DFT results

At the PBE+D3(BJ) level, Bi$_2$Sb$_2$Se$_3$Te$_2$S [Pm] shows a volume of 28.4 Å^3/atom.

In experiments on Ca4Sb2O (I4/mmm), the volume is 25.53 Å³/atom (diffraction). At the SevenNet-0 (machine-learned potential) level, anti-K2NiF4-type Ca$_4$Sb$_2$O shows a volume of 26.0 Å^3/atom.

According to PET-OMAD-S (machine-learned potential), TaW$_2$ [Fmmm] has a volume of 16.3 Å^3/atom.

According to PBEsol, CuAu-type NaBi has a volume of 27.8 Å^3/atom.

In experiments on Al2Cu (I4/mcm), the volume is 14.96 Å³/atom (diffraction). According to EAM (force field), fluorite-type Al$_2$Cu [Fm-3m] has a volume of 15.2 Å^3/atom.

According to PBEsol, CoNiIn$_2$ [P4/mmm] has a volume of 14.8 Å^3/atom.

At the PBEsol level, MoSiO$_4$ [Cmmm] shows a volume of 9.3 Å^3/atom.

When ZrO2 (P42/nmc) is measured, the volume is 11.13 Å³/atom (diffraction). According to rigid-ion Morse (force field), ZrO2 [P42/nmc] (remark: doubtful) has a volume of 11.0 Å^3/atom.

At the SevenNet-0 (machine-learned potential) level, La$_2$BC$_3$ [Amm2] shows a volume of 17.5 Å^3/atom.

According to PBEsol, MgPb [Pmma] has a volume of 25.2 Å^3/atom.

Measurements on GeCrTe3 (R-3) find a volume of 27.36 Å³/atom (270 K, diffraction). At the PET-OMat-S+D3(BJ) (machine-learned potential) level, GeCrTe$_3$ [R-3] shows a volume of 26.4 Å^3/atom.

At the PBEsol level, In$_3$P$_2$Sb [P3m1] shows a volume of 28.3 Å^3/atom.

Experiment gives TiSe2O6 (P21/c) a volume of 13.75 Å³/atom (diffraction). According to MACE-MPA-0 (machine-learned potential), TiSe$_2$O$_6$ [P2$_1$/c] has a volume of 15.2 Å^3/atom.

Experiment gives GaS (P63/mmc) a volume of 21.57 Å³/atom (diffraction). At the LDA level, beta-GaS shows a volume of 20.7 Å^3/atom.

According to PBEsol, Ba2ScTaO6 [P4/mmm] has a volume of 13.8 Å^3/atom.

According to rev-vdW-DF2, GeBiSbTe4 [R3m, #160] has a volume of 31.8 Å^3/atom.

When Si (Fd-3m) is measured, the volume is 20.02 Å³/atom (298 K, diffraction). According to MACE-MPA-0 (machine-learned potential), bct Si [I4/mmm] has a volume of 21.5 Å^3/atom.

At the PBEsol level, KNaNb$_2$O$_6$ [P4/mmm] shows a volume of 12.5 Å^3/atom.

According to SevenNet-0 (machine-learned potential), Mg$_4$SnGeSi$_2$N$_8$ [P1] has a volume of 12.0 Å^3/atom.

According to PBEsol, Y$_2$ZnS$_4$ thiospinel has a volume of 22.9 Å^3/atom.

At the PET-OMat-S (machine-learned potential) level, RbNa [Pm-3m] shows a volume of 61.8 Å^3/atom.

Experiment gives AgCl (Fm-3m) a volume of 21.33 Å³/atom (diffraction). According to r2SCAN, rock-salt AgCl [Fm-3m] has a volume of 21.3 Å^3/atom.

According to PET-OMat-S (machine-learned potential), Ag$_2$InSn [P2$_1$/m] (remark: doubtful: it relaxed to a cell whose proportions differ from the given one's by over 8%) has a volume of 22.1 Å^3/atom.

According to r2SCAN+rVV10, 3R-MoSSe has a volume of 19.2 Å^3/atom.

According to PBE, TiPdSi$_2$ [P2$_1$/m] has a volume of 15.2 Å^3/atom.

According to r2SCAN, Sn$_2$Sb$_2$SeTe$_4$ [Cm] has a volume of 33.4 Å^3/atom.

According to PET-OMat-S (machine-learned potential), In$_3$GaSb$_3$N [Pm] has a volume of 28.7 Å^3/atom.

According to r2SCAN, Sn3Si5 [Pm] has a volume of 25.2 Å^3/atom.

At the PBEsol level, TaPtSi$_2$ [Pmn2$_1$] shows a volume of 15.6 Å^3/atom.

At the PBEsol level, ordered Ga$_{0.5}$Al$_{0.5}$P [Cm] shows a volume of 20.3 Å^3/atom.

Experimentally, Cd2SnO4 (Pbam) has a volume of 12.51 Å³/atom (diffraction). According to LDA, orthorhombic Cd$_2$SnO$_4$ has a volume of 12.4 Å^3/atom.

According to PBE, monoclinic AlGaO$_3$ [C2/m] has a volume of 10.5 Å^3/atom.